Computed values

Crystal	Symmetry	Case	expt.	Theory	Remark	Result
Sn3Ge8Si	P3m1	As substituting for Si, 1 in 4	-	LDA	doubtful	net magnetic moment of the simulation cell (spin only) 0.490 μB; maximum site-projected spin moment 0.079 μB
Sr2HfS4	Pbam	-	-	PET-MAD-S 1.6 (machine-learned potential)	-	lowest zone-center optical phonon frequency (negative if imaginary) 31.00 cm-1
Au4Mg5Ge	P4/mmm, No. 123	neutral Mg vacancy defect (site 3 of 3), supercell size: 40 atoms	-	GGA-PBEsol	-	electronic DOS in a window of about ±0.4 eV centered on the Fermi energy 0.281 states/eV per atom
D022 Pd3Ta	-	-	-	HSE	-	electronic DOS in a window of about ±0.4 eV centered on the Fermi energy 0.278 states/eV per atom
AlCr3	Pm-3n, No. 223	-	-	r²SCAN	-	lattice parameter a 4.562 Å
YAg6Al4	P-6m2	Pb substituting for Ag (4-fold site), 1 in 18	-	r²SCAN	-	lattice parameter a 7.390 Å; cell length c 4.263 Å; mean dopant–neighbour distance over the 4 closest atoms 2.839 Å; change in average atomic volume 2.034 %
ZrCuGeAs	P4/nmm	(100) surface, 3.7 Å film	-	PET-OMat-S (machine-learned potential)	-	surface energy γ 1.21 J/m²
monoclinic GeO2	P21/c	-	GeO2 (P42/mnm): volume = 9.26 Å³/atom (diffraction)	rigid-ion Morse (force field)	-	volume per atom 9.4 Å³ per atom